Calculated properties

Crystal & Symmetry & Case & Theory & Remark & Result & experimental value \\
\hline
MoReO6 & P4/mmm, No. 123 & - & revTPSS & doubtful: it includes the strain energy of another functional's geometry & formation energy -1.59 eV atom⁻¹ & - \\
layered perovskite Ta2SrK2O7 & - & ε_[110] = -2%, uniaxial & hybrid DFT (HSE06) & - & length of lattice vector a 3.951 Å; c lattice constant 21.96 Å; density 6.199 g/cm3; mean nearest-neighbour distance 2.143 Å; smallest first-neighbour distance of oxygen 1.849 Å; maximum distance from O to its first-shell neighbors 2.113 Å & unstrained Ta2SrK2O7 (I4/mmm): a = 3.986, c = 21.785 Å (powder X-ray diffraction) \\
FeCo2Ni2 & R3m & +1.5% biaxial strain in the (0001) plane & DFT (LDA) & - & average DOS within approximately ±0.2 eV of the Fermi level 1.379 states/eV per atom; DOS spin polarization near EF -49.09 %; highest spin moment of any atom 2.050 Bohr magnetons & - \\
CoSc2O & R-3m & - & hybrid DFT (HSE06) & - & average DOS within approximately ±0.2 eV of the Fermi level 0.459 states/eV per atom; mean Fermi speed 4.436 10⁵ m/s & - \\
Sr3Bi2Se6 & R-3m & - & r²SCAN+D3(BJ) & - & formation energy -1.48 eV atom⁻¹ & - \\
Cu6Si & R-3m, No. 166 & - & DFT (r2SCAN) & - & average DOS within approximately ±0.2 eV of the Fermi level 0.273 states/eV per atom & - \\
Zn3Hg3S4Se2 & P3m1, No. 156 & uniaxial strain ∥ [11-20]: +1.5%, transverse dimensions constant & SOGGA11 & - & calculated energy gap 0.69 eV & - \\
Sr2Ir & C2/m & - & hybrid DFT (HSE06) & without LO-TO splitting & top zone-centre optical mode 153 1/cm & - \\
Ga2FeHf & Cmcm, No. 63 & - & DFT (r2SCAN) & - & density 10.02 g/cm3; mean nearest-neighbour distance 2.497 Å; length of lattice vector a 4.214 Å; lattice parameter b 9.655 Å; c lattice constant 6.089 Å; average Fe-site bond length (9 nearest neighbors) 2.636 Å & - \\
IrFeYSi2 & I-4m2, No. 119 & under biaxial strain of +1% in the (001) plane & r²SCAN+rVV10 & - & average DOS within approximately ±0.2 eV of the Fermi level 0.391 states/eV per atom; strain energy per atom 3.281 meV atom⁻¹; average of the two in-plane principal stresses (tension taken as positive) 3.417 GPa & - \\
Y2ScAlN4 & C2/m & - & DFT-PBEsol & - & formation energy -1.64 eV atom⁻¹ & - \\
Hg8SSe7 & P3m1, No. 156 & - & Stillinger-Weber (force field) & without LO-TO splitting & top zone-centre optical mode 333 1/cm & - \\
SiO2 & Ia-3d & +0.75% biaxial strain in the (111) plane & non-SCC DFTB (tight binding) & - & V/N 16.5 Å^3/atom & unstrained SiO2 (P3221): volume 12.57 Å³/atom (diffraction) \\
Co3Nb & I4/mmm, No. 139 & - & PBEsol+SOC & - & net magnetic moment μ 0.47 μ_B/atom & Co3Nb (C15, Fd-3m): saturation moment per atom 0.128 μB \\
Zn2Hg3S5 & Cm, No. 8 & - & PET-OMat-S (machine-learned potential) & - & V/N 24.0 Å^3/atom & - \\
RhCo3Ir2 & Pmm2, No. 25 & - & MACE-MPA-0 (machine-learned potential) & without LO-TO splitting & top zone-centre optical mode 213 1/cm & - \\
TaZrHfS6 & R3, No. 146 & - & HSE06+D3(BJ) & doubtful: it includes the strain energy of another functional's geometry & formation energy -1.59 eV atom⁻¹ & - \\
VTaSSe3 & P3m1, No. 156 & - & BEEF-vdW & - & net magnetic moment μ 0.13 μ_B/atom & - \\
Al10GaInN10As2 & P1, No. 1 & ε_[100] = +2%, uniaxial & DFT-PBEsol & - & calculated energy gap 0.00 eV & - \\
KNaTl2Cl8 & I-4 & -1% uniaxial strain along [100] & hybrid DFT (HSE06) & - & calculated Eg^dir 3.492 eV & - \\
NiSrGe2 & Cmcm, No. 63 & under biaxial strain of +2.4% in the (010) plane & DFT-PBEsol & - & average DOS within approximately ±0.2 eV of the Fermi level 0.536 states/eV per atom; strain energy per atom 7.229 meV atom⁻¹; average of the two in-plane principal stresses (tension taken as positive) 2.574 GPa & - \\
GaY6ScN8 & P3m1, No. 156 & fixed ScIn6GaN8 cell & DFT-PBEsol & - & direction-averaged hole mass mh (harmonic mean) 2.447 m_e; median energy of optical transitions 5.824 eV & - \\
WTa4C5 & R3m & - & DFT-PBEsol & - & formation energy 0.03 eV atom⁻¹ & - \\
InAl3Ga4As6Sb2 & Cm, No. 8 & ε_[100] = +1.2%, uniaxial & DFT (r2SCAN) & - & V/N 25.2 Å^3/atom & - \\